CrO(OH) in Pmn2_1, kelvin: 600 by PBEsol+DMFT on the frontier bands at 600 K, paramagnetic → paramagnet's gap by DMFT on the frontier bands 4.3 eV, paramagnet's lasting local moment along one axis by DMFT on the frontier bands 3 μB, instantaneous local moment along one axis by DMFT on the frontier bands 2.99 μB [experimental value: CrO(OH) (phase not stated): optical gap = 3.0 eV (n-type inner layer of passive film on Cr, pH 8.5 buffer, photocurrent spectroscopy)]
MnB2O4 in C2/c, kelvin: 600 by PBEsol+DMFT on the frontier bands at 600 K, paramagnetic → paramagnet's gap by DMFT on the frontier bands 6.1 eV, paramagnet's lasting local moment along one axis by DMFT on the frontier bands 5 μB, instantaneous local moment along one axis by DMFT on the frontier bands 4.99 μB
VMoO5 in P4/nmm, bands: r2scan, kelvin: 600 by r2SCAN+DMFT on the frontier bands at 600 K, paramagnetic → paramagnet's gap by DMFT on the frontier bands 1.9 eV, paramagnet's lasting local moment along one axis by DMFT on the frontier bands 1 μB [experimental value: VMoO5 (P4/n): optical gap = 0.9 eV (direct allowed plot, lower of two edges, photoacoustic spectroscopy)]
cubic CoO in Fm-3m, kelvin: 600 by PBEsol+DMFT on the frontier bands at 600 K, paramagnetic → paramagnet's gap by DMFT on the frontier bands 2.5 eV, paramagnet's lasting local moment along one axis by DMFT on the frontier bands 3 μB, instantaneous local moment along one axis by DMFT on the frontier bands 2.98 μB
NaRhF6 in I-4m2, bands: r2scan, kelvin: 600 by r2SCAN+DMFT on the frontier bands at 600 K, paramagnetic → paramagnet's gap by DMFT on the frontier bands 5.0 eV, paramagnet's lasting local moment along one axis by DMFT on the frontier bands 2 μB
orthorhombic CuGeO3 in Pmma, kelvin: 600 by PBEsol+DMFT on the frontier bands at 600 K, paramagnetic → paramagnet's gap by DMFT on the frontier bands 3.3 eV, paramagnet's lasting local moment along one axis by DMFT on the frontier bands 1 μB, instantaneous local moment along one axis by DMFT on the frontier bands 1 μB [experimental value: CuGeO3 (orthorhombic chain germanate, Pmma): band gap = 3.5 eV (optical absorption)]
ZnNiF4 in Cmmm, bands: r2scan, kelvin: 600 by r2SCAN+DMFT on the frontier bands at 600 K, paramagnetic → paramagnet's gap by DMFT on the frontier bands 8.0 eV, paramagnet's lasting local moment along one axis by DMFT on the frontier bands 2 μB, instantaneous local moment along one axis by DMFT on the frontier bands 2 μB
Na2RhTeO6 in R3, bands: r2scan, kelvin: 600 by r2SCAN+DMFT on the frontier bands at 600 K, paramagnetic → paramagnet's gap by DMFT on the frontier bands 2.7 eV, paramagnet's lasting local moment along one axis by DMFT on the frontier bands 1 μB
RbAgF3 in I4/mcm, bands: r2scan, kelvin: 600 by r2SCAN+DMFT on the frontier bands at 600 K, paramagnetic → paramagnet's gap by DMFT on the frontier bands 2.0 eV, paramagnet's lasting local moment along one axis by DMFT on the frontier bands 1 μB, instantaneous local moment along one axis by DMFT on the frontier bands 1 μB